## tetragonal Fe2PtNi5 (P4/mmm, #123)
SevenNet-l3i5 (machine-learned potential) results
lowest ω_opt(Γ) (< 0 if imaginary): 88.12 cm-1

## rhombohedral CoZnTe2 (R3m, #160), uniaxially strained by +3% along [1-100]
DFT-PBEsol results
cell volume per atom: 25 Å³ per atom

## rhombohedral SnGeSe2 (R3m, #160)
DFT-PBE results
cell volume per atom: 26 Å³ per atom

## rhombohedral Al3NO3 (R-3m, #166)
PBEsol+U results
hole effective mass (harmonic mean over directions): 1.002 m_0

## 1T-SnSe2 (P-3m1), -3% uniaxial strain along [1-100]
revPBE+D3(BJ) results
remark: without LO-TO splitting
ω_max(Γ): 248 cm-1

## SnSSe, sheet
DFT-PBE results
remark: doubtful
electron affinity (EA): 5.1 eV

## orthorhombic SrAl3Ga (Cccm, #66)
PBE+D3(BJ) results
remark: doubtful: it includes the strain energy of another functional's geometry
total energy with respect to the I-4m2-ordered phase: -2.837 meV per atom

## FeSi-type RuSi (P213), +0.75% biaxial strain in the (001) plane
DFT-PBEsol results
calculated band-gap energy: 0.2 eV
expt.: unstrained RuSi (P213): band gap = 0.31 eV (activated resistivity)